[DD-r2SCANH] Ag3C3N3TeS2 (Cm, #8): calculated energy band gap = 4.3 eV
[DFT-HSE06] MgGeN2 (P3m1, #156), under uniaxial strain of -3% in the [0001] direction: calculated energy band gap = 1.5 eV; vs experiment: MgGeN2 (Pna21): band gap 4.28 eV (film, optical transmittance)
[M06-SX] Zn4MgSeTe4 (Imm2, #44), under uniaxial strain of -2.4% in the [001] direction: calculated energy band gap = 2.4 eV
[DFT-r2SCAN] Zn3Cd2Se5 (R3m, #160), in the Mg2Zn3Se5 lattice: calculated energy band gap = 1.4 eV
[rVV10] InSbS3 (Pmn2_1, #31): calculated energy band gap = 0.8 eV
[RS-DDH+SOC] CaKBr3 (R-3, #148): calculated energy band gap = 7.3 eV
[OFR2] NiCu2Ta4 (Cmmm, #65): calculated energy band gap = 0.0 eV
[r2SCAN0] Ca2SSe (P4/mmm, #123), -1.5% biaxial strain parallel to (001): calculated energy band gap = 4.1 eV
[evGW0@r2SCAN] AgBSe2 (Cc, #9), pressurized to 4 GPa: calculated energy band gap = 1.4 eV
[DFT-PBEsol] TiMo2SiC2 (P63/mmc): calculated energy band gap = 0.0 eV
[HISS] ZrSe (P4/nmm, #129): calculated energy band gap = 0.0 eV
[DFT-HSE06] Ba2ZnO2Br2 (C2/m): calculated energy band gap = 5.2 eV